DFT results

- NiAs-type TiTe (space group P6<sub>3</sub>/mmc): PBE volume 21.4 Å³ per atom [observed: volume = 20.34 Å³/atom (diffraction)]
- Ti<sub>2</sub>MgO<sub>5</sub> (space group Pmmn): GFN1-xTB (tight binding) volume 10.3 Å³ per atom [observed: Ti2MgO5 (Cmcm): volume = 11.37 Å³/atom (diffraction)]
- CuAu-ordered Ga<sub>0.5</sub>Al<sub>0.5</sub>N, -1% uniaxial deformation along [001]: revPBE+D3(BJ) volume 10.8 Å³ per atom
- HfRuTi2O8 (space group C2/m): PBEsol volume 10.9 Å³ per atom
- ZrHfO<sub>3</sub>Se (space group Pmm2): vdW-DF-C09 volume 15.5 Å³ per atom
- paraelectric NbLiO<sub>3</sub>, -3% (0001) biaxial strain: PBEsol volume 10.2 Å³ per atom [observed: unstrained NbLiO3 (R-3c): volume = 10.29 Å³/atom (diffraction)]
- SnCaS<sub>2</sub> (space group Cmmm): r2SCAN (remark: doubtful: the cell's symmetry or starting geometry may have kept it from a lower structure) volume 23.9 Å³ per atom
- CdS (space group P6<sub>3</sub>mc): PET-OMAD-S (machine-learned potential) volume 24.7 Å³ per atom [observed: CdS (F-43m): volume = 24.81 Å³/atom (diffraction)]